Calculated properties

[r2SCAN+U shifted to the HSE06 gap] Li4Mn3SnO8 (lithium manganese tin oxide) (No. 12): principal index of refraction at λ = 589 nm with vibration direction 16° from c = 1.97, nb(589 nm) = 2.13, n(589 nm) at 51° from the a axis = 2.15
[r2SCAN meta-GGA] Hf5CuPb3 (P63/mcm): product of resistivity and electron mean free path along the least favourable axis = 39.3 ×10⁻¹⁶ Ω m²
[r2SCAN meta-GGA] BaCuGa2Si (barium copper gallium silicide) (No. 44): gallium 4p occupation number per atom = 2.4, DOS-weighted average of E − EF over occupied Ga 4p states = -3.27 eV, silicon 3p occupation number per atom = 3.2, DOS-weighted average of E − EF over occupied Si 3p states = -2.89 eV
[HSE06 hybrid DFT] BaSrMgAsP (Cmc21): theoretical Eg (direct) = 1.97 eV, theoretical fundamental gap including spin–orbit effects = 1.83 eV
[r2SCAN meta-GGA] Ba12Au6N (barium gold nitride) (No. 148): theoretical fundamental gap including spin–orbit effects = 0.00 eV
[r2SCAN+rVV10] C15H12N4OS (P-1): K0 = 14 GPa
[r2SCAN meta-GGA] Cs3Eu(AsO4)2 (No. 11): mean Bader atomic volume of cesium = 34.2 Å³, mean Bader atomic volume of europium = 15.4 Å³, mean Bader atomic volume of arsenic = 7.6 Å³, mean Bader atomic volume of oxygen = 17.4 Å³
[r2SCAN+rVV10] Ba3GeO (No. 140): theoretical Eg (direct) = 0.17 eV; vs observed: Ba3GeO (Pnma): optical gap = 0.58 eV (at an unstated temperature, by diffuse reflectance, on a polycrystal)
[r2SCAN meta-GGA] SrNiIrSn2 (P4/nmm): N(EF) with SOC = 0.59 per eV per atom
[r2SCAN meta-GGA] Na3Bi2InS6 (sodium bismuth indium sulfide) (No. 12): E_hull = 10 meV/atom, E_coh = 3.27 eV/atom, mass per unit volume = 4.78 g cm⁻³, ΔEf with SOC = -0.884 eV/atom
[r2SCAN meta-GGA] intermetallic Ag5Zn2Ga5 (No. 12): absorptive part of the interband relative permittivity at 3 eV = 9.4, absorptive part of the interband relative permittivity at 5 eV = 3.2
[r2SCAN meta-GGA] PbB2O3F2 (No. 157): lead 6s occupation number per atom = 1.9, Pb 6s-band center vs. VBM (occupied states) = -4.33 eV, lead 6p occupation number per atom = 0.8, Pb 6p-band center vs. VBM (occupied states) = -2.77 eV, boron 2p occupation number per atom = 1.0, B 2p-band center vs. VBM (occupied states) = -5.57 eV